First-principles data

Calculations on NbW2Au3 (space group P4/mmm, no. 123) with HSE06 yield a D(E) averaged from about 0.2 eV below to about 0.2 eV above E_F of 0.706 states/eV per atom.

With PBEsol, we obtain for In3Al3Sb5As (space group P3m1, no. 156) a minimum optical phonon frequency ω_min at the Γ point (imaginary modes negative) of 24.05 cm-1, a direction-averaged lattice contribution to the thermal conductivity at 300 K of 9.160 W/(m·K), a κ_L perpendicular to c at 300 K of 10.97 W/(m·K) and a mean κ_lat of the monoisotopic crystal at T = 300 K of 9.226 W/(m·K).

Calculations on LaNi3Cu2 (space group Cmmm, no. 65) with r²SCAN+rVV10 yield a calculated band gap of 0.00 eV. When LaNi3Cu2 (Haucke compound, P6/mmm) is measured, the band gap is 0 eV (a metal, no gap).

Calculations on Sn3PbSSe2Te (space group Pmm2, no. 25) with r2SCAN yield a volume per atom of 28.8 A^3/atom.

Calculations on PbCd2SeTe2 (space group Cm, no. 8) with PBEsol (remark: without LO-TO splitting) yield an ω_max(Γ) of 180 cm-1.

With PBEsol, we obtain for TiCoGe2Si2 (space group R3m, no. 160) a volume per atom of 15.1 A^3/atom.

With LAK, we obtain for manganese hexafluorotitanate (MnTiF6) (space group Fm-3m, no. 225) (+1% uniaxial strain along [111]) a maximum local spin moment of 4.615 μB.

With r2SCAN, we obtain for InGaBP3 (space group P6_3mc, no. 186) (-1% biaxial strain in the (0001) plane) (remark: without LO-TO splitting) an ω_max(Γ) of 703 cm-1.

Calculations on ordered Cd0.2Zn0.8S0.2Se0.8 (space group I-4m2, no. 119) with PET-OMAD-S+D3(BJ) (machine-learned potential) yield an elastic tensor component C44 of 33.72 GPa, a Hill-averaged Poisson ratio of 0.336, a longitudinal wave velocity of the polycrystalline aggregate of 4.298 km s⁻¹, an aggregate shear-wave velocity V_S of 2.136 km s⁻¹ and a Debye temperature from elastic constants of 254.6 K.

Calculations on wolframite nickel tungstate (-2% biaxial strain in the (001) plane) with PBEsol0 (remark: not the ground state) yield a maximum local spin moment of 1.720 μB. Experiment gives unstrained NiWO4 (P2/c) an ordered moment of 2.25 μB (single crystal, for Ni, single-crystal neutron diffraction).

With r2SCAN, we obtain for Cd4BeTe5 (space group R3m, no. 160) a m_e* of 0.12 m0.

Calculations on ordered GeS1.75Te0.25 (space group Pm, no. 6) with LDA (remark: doubtful: it includes the strain energy of another functional's geometry) yield a heat of formation of -0.28 eV atom⁻¹.

With MS2, we obtain for SrNa2SiTe4 (space group I-42m) a calculated smallest valence-to-conduction band gap at the same k-point of 1.482 eV.

With HSE06, we obtain for NbWSiC3 (space group P3m1, no. 156) (-0.8% biaxial strain in the (10-10) plane) a D(E) averaged from about 0.2 eV below to about 0.2 eV above E_F of 0.288 states/eV per atom, an E_strained − E_unstrained of 2.442 meV/atom and an avg. in-plane stress (+ = tension) of -3.969 GPa.

Calculations on ordered CsVBr2.5Cl0.5 (space group Amm2, no. 38) with HSE06 (remark: not the ground state) yield a theoretical density of 4.020 g/cm^3, an avg. NN distance r_NN of 2.841 angstrom, a lattice constant a of 6.504 angstrom, a unit-cell edge length b of 7.674 angstrom, a c of 13.28 angstrom and an avg. NN distance at the Cs site (12 neighbors) of 3.930 angstrom.

With LDA, we obtain for CaLaRu2Sn2 (space group P4mm, no. 99) a D(E) averaged from about 0.2 eV below to about 0.2 eV above E_F of 0.661 states/eV per atom.